{"compound": "YTa(PO4)2(SO4)", "space_group": "Cc", "method": "DFT (r2SCAN)", "n for E ∥ (θ = 9° from z, φ = 180° from x)": 1.650, "index of refraction for b-polarized light": 1.661, "n for E ∥ (θ = 81° from z, φ = 0° from x)": 1.674}
{"compound": "SrAl₄O₇ (strontium aluminum oxide)", "space_group": "Pmn2₁", "measured": "SrAl4O7 (C2/c): refractive index = 1.64 (at 589 nm, greatest principal value), refractive index = 1.614 (at 589 nm, least principal value)", "method": "DFT (r2SCAN)", "index of refraction for a-polarized light": 1.628, "index of refraction for b-polarized light": 1.637, "nc": 1.638}
{"compound": "MgCd₂Te₃ (magnesium cadmium telluride)", "space_group": "Cc", "method": "r²SCAN and r²SCAN+rVV10", "n for E ∥ (θ = 84° from z, φ = 180° from x)": 2.536, "index of refraction for b-polarized light": 2.536, "n for E ∥ (θ = 6° from z, φ = 0° from x)": 2.540}
{"compound": "K3B6O10Cl", "space_group": "R3m", "method": "DFT (r2SCAN)", "refractive index n⊥ for polarisation normal to c": 1.568, "nc": 1.521}
{"compound": "SrAgInF₆ (strontium silver indium fluoride)", "space_group": "P4₂nm", "method": "DFT (r2SCAN)", "refractive index n⊥ for polarisation normal to c": 1.491, "nc": 1.520}
{"compound": "BaMg₃(CO₃)₄", "space_group": "R32", "method": "DFT (r2SCAN)", "refractive index n⊥ for polarisation normal to c": 1.688, "nc": 1.532}
{"compound": "Li2SrGeS4", "space_group": "I-42m", "method": "DFT (r2SCAN)", "refractive index n⊥ for polarisation normal to c": 2.134, "nc": 2.124}
{"compound": "Ag₂In₂TeS₃", "space_group": "C2", "method": "DFT (r2SCAN)", "n for E ∥ (θ = 63° from z, φ = 180° from x)": 2.696, "index of refraction for b-polarized light": 2.716, "n for E ∥ (θ = 27° from z, φ = 0° from x)": 2.758}
{"compound": "La3Zn3Ge2SbO14", "space_group": "P321", "method": "DFT (r2SCAN)", "refractive index n⊥ for polarisation normal to c": 1.928, "nc": 1.939}
{"compound": "In₃PS₃", "space_group": "Pmn2₁", "method": "DFT (r2SCAN)", "index of refraction for a-polarized light": 2.535, "index of refraction for b-polarized light": 2.509, "nc": 2.494}
{"compound": "ZnGa₂Te₃Se", "space_group": "P1", "method": "r²SCAN and r²SCAN+rVV10", "n for E ∥ (θ = 59° from z, φ = −49° from x)": 2.869, "n for E ∥ (θ = 80° from z, φ = 47° from x)": 2.942, "n for E ∥ (θ = 33° from z, φ = 152° from x)": 2.980}
{"compound": "Cd₃BeTe₄ (cadmium beryllium telluride)", "space_group": "I4̄2m", "method": "DFT (r2SCAN)", "refractive index n⊥ for polarisation normal to c": 2.738, "nc": 2.708}
{"compound": "La2Cu2O2SeS", "space_group": "P4mm", "method": "DFT (r2SCAN)", "refractive index n⊥ for polarisation normal to c": 2.690, "nc": 2.489}
{"compound": "CuAlTeSe", "space_group": "Cc", "method": "DFT (r2SCAN)", "n for E ∥ (θ = 51° from z, φ = 0° from x)": 2.796, "index of refraction for b-polarized light": 2.807, "n for E ∥ (θ = 39° from z, φ = 180° from x)": 2.815}
{"compound": "GaAl₂N₃ (gallium aluminum nitride)", "space_group": "Cm", "measured": "GaAl2N3 (alloy, P63mc): refractive index = 2.174 (film, in the basal plane, prism coupling at 632.8 nm)", "method": "DFT (r2SCAN)", "n for E ∥ (θ = 28° from z, φ = 0° from x)": 2.123, "index of refraction for b-polarized light": 2.126, "n for E ∥ (θ = 62° from z, φ = 180° from x)": 2.162}
{"compound": "MgCd₄Te₅ (magnesium cadmium telluride)", "space_group": "I4̄m2", "method": "DFT (r2SCAN)", "refractive index n⊥ for polarisation normal to c": 2.622, "nc": 2.602}
{"compound": "BaPtTeO₆", "space_group": "P312", "method": "DFT (r2SCAN)", "refractive index n⊥ for polarisation normal to c": 2.112, "nc": 1.775}
{"compound": "Bi₆HfO₈(PO₄)₂", "space_group": "C2", "method": "DFT (r2SCAN)", "n for E ∥ (θ = 84° from z, φ = 180° from x)": 2.075, "index of refraction for b-polarized light": 2.172, "n for E ∥ (θ = 6° from z, φ = 0° from x)": 2.202}
{"compound": "MgAl₂SiN₄", "space_group": "I4̄2m", "method": "DFT (r2SCAN)", "refractive index n⊥ for polarisation normal to c": 2.043, "nc": 2.079}
{"compound": "Sr₃P₄ (strontium phosphide)", "space_group": "Fdd2", "method": "r²SCAN and r²SCAN+rVV10", "index of refraction for a-polarized light": 3.099, "index of refraction for b-polarized light": 2.844, "nc": 2.705}
{"compound": "Ba₃Er₄O₉ (barium erbium oxide)", "space_group": "R32", "method": "DFT (r2SCAN)", "refractive index n⊥ for polarisation normal to c": 1.969, "nc": 2.001}
{"compound": "CoAl₃O₆ (cobalt aluminum oxide)", "space_group": "R3", "method": "DFT (r2SCAN)", "refractive index n⊥ for polarisation normal to c": 2.037, "nc": 2.034}
{"compound": "K₂ZnCl₄ (potassium zinc chloride)", "space_group": "Pna2₁", "method": "DFT (r2SCAN)", "index of refraction for a-polarized light": 1.602, "index of refraction for b-polarized light": 1.574, "nc": 1.592}
{"compound": "Ag₃ZrF₇ (silver zirconium fluoride)", "space_group": "Cm", "method": "DFT (r2SCAN)", "n for E ∥ (θ = 61° from z, φ = 0° from x)": 1.699, "index of refraction for b-polarized light": 1.718, "nc": 1.734}
{"compound": "CaMg3(CO3)4", "space_group": "R32", "measured": "refractive index = 1.622 (huntite, at 589 nm, in the basal plane), refractive index = 1.615 (huntite, at 589 nm, along c)", "method": "DFT (r2SCAN)", "refractive index n⊥ for polarisation normal to c": 1.679, "nc": 1.511}
{"compound": "Ca₂ZnAsP", "space_group": "Cmc2₁", "method": "DFT (r2SCAN)", "index of refraction for a-polarized light": 2.982, "index of refraction for b-polarized light": 2.943, "nc": 2.974}
{"compound": "Ca(PF6)2", "space_group": "P-4m2", "method": "r²SCAN and r²SCAN+rVV10", "refractive index n⊥ for polarisation normal to c": 1.365, "nc": 1.361}
{"compound": "Cd₅Te₄S", "space_group": "R3m", "method": "DFT (r2SCAN)", "refractive index n⊥ for polarisation normal to c": 2.696, "nc": 2.706}
{"compound": "ZnCN₂", "space_group": "I4̄2d", "method": "DFT (r2SCAN)", "refractive index n⊥ for polarisation normal to c": 1.702, "nc": 2.148}
{"compound": "AgAlTeS", "space_group": "Cc", "method": "DFT (r2SCAN)", "n for E ∥ (θ = 28° from z, φ = 180° from x)": 2.502, "index of refraction for b-polarized light": 2.580, "n for E ∥ (θ = 62° from z, φ = 0° from x)": 2.595}
{"compound": "minyulite (KAl₂(PO₄)₂F·4H₂O)", "measured": "refractive index = 1.528 (orthorhombic, at 589 nm, least principal value), refractive index = 1.533 (orthorhombic, at 589 nm, greatest principal value)", "method": "r²SCAN and r²SCAN+rVV10", "index of refraction for a-polarized light": 1.541, "index of refraction for b-polarized light": 1.545, "nc": 1.533}
{"compound": "LaBiCu₂O₂S₂", "space_group": "P4mm", "method": "DFT (r2SCAN)", "refractive index n⊥ for polarisation normal to c": 3.003, "nc": 2.797}